DFT results

Crystal & Symmetry & System & Method & Remark & Result & measured \\
\hline
(100) Cu$_{2}$SnS$_{3}$ surface & Cmc2$_{1}$ & 5.7-Å-thick slab & MS1 & - & EA 4.3 eV & - \\
(100) TiRh$_{5}$ surface & Cmmm & 7.6-Å-thick slab & r²SCAN & - & surface energy σ 2.7 J m⁻² & - \\
LaAg3Al2 & P6/mmm & Si substituting for Al, 1 in 12 & r²SCAN & - & energy of substitution 0.5 eV & - \\
Ru2Al3 & I4/mmm & (101) surface, 12.0 Å film & GGA-PBEsol & - & D(E) averaged from about 0.2 eV below to about 0.2 eV above E$_{F}$ 0.406 states/eV per atom & - \\
Ta$_{2}$W$_{2}$S$_{3}$Se$_{5}$ & Pm & neutral missing Ta atom (site 1 of 2), cell size N$_{atoms}$ = 24 & rVV10 & - & D(E) averaged from about 0.4 eV below to about 0.4 eV above E$_{F}$ 0.266 states/eV per atom & - \\
CsKMg$_{2}$Sb$_{2}$ & P4mm & neutral Cs antisite on the K site, 24-atom host supercell, chemical potentials taken from the elemental phases & PBEsol+D3(BJ) & doubtful: it includes the strain energy of another functional's geometry & formation energy E$_{f}$ -0.4 eV & - \\
La$_{2}$GaAl$_{5}$ & Amm2 & Cd dopant on a Ga site, site fraction 1/4 & HSE & - & D(E) averaged from about 0.4 eV below to about 0.4 eV above E$_{F}$ 0.297 states/eV per atom & - \\
AgPbSeF & P4/nmm & neutral Ag self-interstitial, cell size N$_{atoms}$ = 32 & HSE & - & calculated maximum bandgap in the neighbourhood of the Fermi energy 1.732 eV; calculated electronic gap between occupied and empty levels 0.000 eV & - \\
Ga2AlAs3 & P3m1 & neutral Al-on-As antisite (site 5 of 6), 36-atom cell, from the pure elements & DFT-LDA & doubtful: it includes the strain energy of another functional's geometry & formation energy E$_{f}$ 2.3 eV & - \\
rock salt ZnO & - & - & r²SCAN & - & length of lattice vector a 4.267 angstrom & a = 4.28 Å (powder, energy-dispersive synchrotron X-ray diffraction) \\
MgY$_{4}$Zn$_{2}$Al & R$\bar{3}$m & - & HSEsol & - & calculated bandgap energy 0.0 eV & - \\
NiGe$_{2}$ & Fm$\bar{3}$m & neutral C interstitial, cell size N$_{atoms}$ = 24 & DFT-LDA & - & D(E) averaged from about 0.4 eV below to about 0.4 eV above E$_{F}$ 0.410 states/eV per atom & - \\
Ag$_{9}$In$_{2}$Bi & P4/mmm & - & r²SCAN & - & length of lattice vector a 4.221 angstrom; c 12.83 angstrom & - \\
(010) Ti$_{2}$Ni surface & Cmcm & 8.6-Å-thick slab & HSE & - & D(E) averaged from about 0.2 eV below to about 0.2 eV above E$_{F}$ 0.821 states/eV per atom & - \\
beta-SrCN$_{2}$ & - & Ge dopant on a N site, site fraction 1/16 & GGA-PBEsol & - & calculated maximum bandgap in the neighbourhood of the Fermi energy 1.889 eV; calculated electronic gap between occupied and empty levels 0.000 eV & - \\
V2WB6 & P6/mmm & (10-10) surface, 18.1 Å film & DFT-LDA & - & D(E) averaged from about 0.2 eV below to about 0.2 eV above E$_{F}$ 0.459 states/eV per atom & - \\